Computed values

ThWB4 [Cmmm], (010) surface, 9.6 Å film by r²SCAN -> E_surf 2.33 J/m²
W4Sn3MoS16 [P-6m2] by GGA-PBE (remark: doubtful: it includes the strain energy of another functional's geometry) -> WMoS4–WSnS4 mixing energy (P-6m2 endmembers as reference) 61.56 meV per atom
GeSiO4(010) surface [Cmmm, no. 65], thickness t = 6.1 Å by MS2 (remark: doubtful: it includes the strain energy of another functional's geometry) -> E_surf 0.93 J/m²
InGaP2 [R3m, no. 160], zinc-on-indium substitution (Zn_{In}) (site 1 of 2), 1 of 8 replaced by RPBE (remark: doubtful: it includes the strain energy of another functional's geometry) -> substitution energy E_sub 0.46 eV
α-lithium nitride, carbon-on-nitrogen substitution (C_{N}), +1% biaxial strain in the (0001) plane, 1/8 doping by LDA (remark: doubtful: it includes the strain energy of another functional's geometry) -> substitution energy E_sub 4.86 eV
B19 TiPt [Pmma] by GGA-PBEsol -> formation energy from the elements -0.95 eV/atom
W3MoS4Se4 [Pmm2, no. 25], neutral antisite tungsten on the sulfur sublattice (W_{S}) (next to 1 Mo and 2 W), 24-atom supercell, referenced to the pure elements by LDA (remark: doubtful: it includes the strain energy of another functional's geometry) -> formation enthalpy 6.83 eV
HfZrO4 (HZO) [I-4m2, no. 119], (100) surface plane, thickness t = 4.0 Å by HSE06@PBE -> theoretical energy band gap 6.33 eV
C54 titanium digermanide(100) surface [Fddd, no. 70], thickness t = 6.2 Å by MS2 (remark: doubtful: it includes the strain energy of another functional's geometry) -> E_surf 1.89 J/m²
M-yttrium tantalate, calcium-on-yttrium substitution (Ca_{Y}), 1 of 4 replaced by r²SCAN -> total spin magnetic moment of the cell 0.934 μB, largest single-site spin moment (m_max) 0.116 μB
Bi4I3Br [Cm, no. 8], silicon-on-bismuth substitution (Si_{Bi}) (site 3 of 4), 1 of 12 replaced by PBE+D3(BJ) -> total spin magnetic moment of the cell 0.999 μB, largest single-site spin moment (m_max) 0.163 μB
double perovskite Ba2CoWO6 by GGA-PBEsol -> largest single-site spin moment (m_max) 2.588 μB; vs lab value: ordered moment 2 μB (cubic double perovskite, rock-salt ordered, powder, for Co, 2 K, neutron diffraction)
RuPdSi4 [R-3m] by AM05 -> near-Fermi-level density of states (DOS, window half-width ≈ 0.2 eV) 0.357 states/eV per atom
Si2CN4(100) surface [Aea2, no. 41], thickness t = 13.8 Å by r²SCAN (remark: doubtful: it includes the strain energy of another functional's geometry) -> E_surf 1.38 J/m²
La6Ag2SiGeS14 [P3, no. 143] by SCAN -> atomic volume 23.1 Å3/atom
Al2SiO5 [Cmcm], (001) surface, 9.1 Å film by MACE-MPA-0 (machine-learned potential) -> E_surf 1.24 J/m²